In the lab, FePt3 (Pm-3m) shows a volume of 14.42 Å³/atom (diffraction). Calculations on L12 FePt3 (Pm-3m) with PBEsol (remark: not the ground state) yield an average volume per atom of 14 Å³ per atom.